Computed values

Compound & Symmetry & Case & Theory & Remark & Atomic volume [Å³/atom] & expt. \\
\hline
tetragonal BaRu2BiP & I4mm & - & PBEsol & - & 22.4 & - \\
tetragonal WCo2Pt & I4/mmm & pressurized to 5 GPa & EAM (force field) & doubtful & 13.1 & - \\
trigonal PbMn2F6 & P-31m & in the ferromagnetic phase & PBEsol & - & 15.3 & - \\
RhPtAgAl & F-43m & - & TM & - & 14.9 & - \\
PtNi5Si6 & Pmm2 & - & WC & - & 11.9 & - \\
monoclinic Ca2Sn4BiSb3 & Pm & pressurized to 8 GPa & SevenNet-l3i5 (machine-learned potential) & - & 25.0 & - \\
tetragonal FePt6Cu & P4/mmm & - & EAM (force field) & - & 13.9 & - \\
orthorhombic IrIn2BiO8 & Cmmm & (001) biaxial strain, ε = +0.8% & PBEsol & - & 12.9 & - \\
Mg2HgZnS4 & R3m & R3m order with 30% unlike pairs & PET-OMat-S (machine-learned potential) & - & 23.3 & - \\
orthorhombic chrome carbide & Cmcm & (001) biaxial strain, ε = +2% & PET-MAD-S 1.6 (machine-learned potential) & - & 9.1 & unstrained Cr3C2 (Pnma): volume = 8.98 Å³/atom (diffraction) \\
trigonal NiRuF6 & P312 & -1% uniaxial deformation along [1-100] & PBEsol & - & 11.4 & - \\
trigonal Ti4S5Se2Te & P3m1 & - & r²SCAN+D3(BJ) & - & 21.0 & - \\
hexagonal Hf3Rh2CoAl3 & P-62m & - & r2SCAN & - & 16.2 & - \\
tetragonal PbSnZnTe3 & I4mm & - & r2SCAN & - & 30.9 & - \\
cubic Cd3In & Pm-3m & (001) biaxial strain, ε = +1.6% & r²SCAN-L & - & 23.6 & - \\
rhombohedral ordered Mo1.5W1.5Si & R32 & - & SevenNet-l3i5 (machine-learned potential) & - & 15.2 & - \\
tetragonal TaVIr2 & I4mm & - & PBEsol & - & 14.6 & - \\
orthorhombic Ru8GaGe2 & Immm & - & HSE06 & - & 13.8 & - \\
monoclinic ordered Hf0.5Zr0.5Ag4 & C2/m & +1.2% uniaxial deformation along [100] & HSE06 & - & 18.4 & - \\
TiCo5 & F-43m & - & MACE-MPA-0 (machine-learned potential) & - & 12.0 & - \\
trigonal ordered In0.5Ga0.5P & P3m1 & - & GFN1-xTB (tight binding) & - & 24.1 & - \\
NiCo2Ir2ZnGa2 & P4mm & - & HSE06 & doubtful & 13.0 & - \\
trigonal Mg3Zn5S6Te2 & P3m1 & - & r2SCAN & - & 23.0 & - \\
monoclinic Mg4ZnCdO6 & C2 & +2% uniaxial deformation along [010] & PET-MAD-S 1.6 (machine-learned potential) & - & 10.2 & - \\